Computed values

r2SCAN run on TiFeAs (P-62m) finished: one-dimensional r.m.s. amplitude of vibration of titanium atoms at 298 K = 0.069 Å, one-dimensional r.m.s. amplitude of vibration of iron atoms at 298 K = 0.075 Å, one-dimensional r.m.s. amplitude of vibration of arsenic atoms at 298 K = 0.066 Å
r2SCAN+U run on Ni2CuSbO6 (R3, no. 146) finished: first-neighbor distance r(Sb–O) = 1.96 Å, first-neighbor distance r(Cu–O) = 1.97 Å, first-neighbor distance r(Ni–O) = 2.02 Å
r2SCAN run on WO5Te (Cc, no. 9) finished: elastic tensor component C44 = 46.2 GPa, elastic tensor component C55 = 38.4 GPa, elastic tensor component C66 = 23.8 GPa, elastic tensor component C15 = -1.5 GPa, elastic tensor component C25 = -10.2 GPa, elastic tensor component C35 = -11.0 GPa
r2SCAN run on Sn4Ir (P3121, no. 152) finished: maximum phonon wavenumber = 189 cm⁻¹, average phonon frequency ⟨ω⟩ = 117 cm⁻¹, Debye temperature from the mean phonon frequency = 225 K, largest phonon band gap = 0 cm⁻¹, zero-point energy correction = 21.8 meV per atom, constant-volume specific heat (Cv, 298 K) = 0.182 J/g·K [lab value: Debye temperature = 255 K (single crystal, calorimetric, low-temperature specific heat)]
r2SCAN+SOC run on delafossite RhAgO2 (remark: The undoped crystal's own electrons and holes change the coefficient by 10 μV/K or more up to 10¹⁸ per cm³ at 600 K and up to 10¹⁹ at 900 K, and the second set's often at heavier doping and lower temperature too. Those values, of which some even have their sign reversed, hang on the gap, and on giving electrons and holes the same relaxation time. r2SCAN usually makes a gap too narrow. HSE06 gives these bands a gap of 2.12 eV) finished: Seebeck coefficient at zero doping and 600 K with 1/τ(E) ∝ DOS(E) = -735 μV/K, Seebeck coefficient at zero doping and 900 K with 1/τ(E) ∝ DOS(E) = -506 μV/K
r2SCAN+SOC run on RbScS2O8 (P-3m1, no. 164), conduction electrons finished: thermopower at 300 K for a doping level of 1e+18 cm⁻³ = -578 μV/K, thermopower at 300 K for a doping level of 1e+19 cm⁻³ = -381 μV/K, thermopower at 300 K for a doping level of 1e+20 cm⁻³ = -190 μV/K, thermopower at 300 K for a doping level of 1e+21 cm⁻³ = -42 μV/K
r2SCAN run on La(HCO2)3 (R3m, no. 160) finished: one-dimensional r.m.s. amplitude of vibration of lanthanum atoms at 0 K = 0.034 Å, one-dimensional r.m.s. amplitude of vibration of hydrogen atoms at 0 K = 0.153 Å, one-dimensional r.m.s. amplitude of vibration of carbon atoms at 0 K = 0.066 Å, one-dimensional r.m.s. amplitude of vibration of oxygen atoms at 0 K = 0.069 Å
r2SCAN run on ZrCe2Ca3N6 (C2/m, no. 12), temp. 600 K finished: κL along a = 3.5 W/(m·K), phonon thermal conductivity along b = 3.3 W/(m·K), lattice thermal conductivity along [001] = 2.7 W/(m·K)
r2SCAN run on Nb3NaO8 (Ibam, no. 72) finished: average phonon frequency of the Na atoms = 158 cm⁻¹, average phonon frequency of the Nb atoms = 251 cm⁻¹, average phonon frequency of the O atoms = 449 cm⁻¹
HSE06 run on WScMnO6 (P42nm, no. 102) finished: optical permittivity ε_opt = 5.18, real part of the refractive index = 2.28, birefringence = 0.211, normal-incidence reflectivity from ε∞ = 0.152, electronic polarizability = 14.1 Å³ per formula unit
r2SCAN run on NiAs-type BaO (P63/mmc, no. 194) finished: conduction band edge slope dE_c/dT at 300 K with fixed lattice parameters = -0.01 meV/K, zero-point renormalization of the conduction band minimum at fixed lattice parameters = -103 meV, fixed-lattice ΔE_CBM(300 K) = -88 meV
r2SCAN and r2SCAN+rVV10 run on InAlS3 (Cmc21) finished: static dielectric constant κ = 10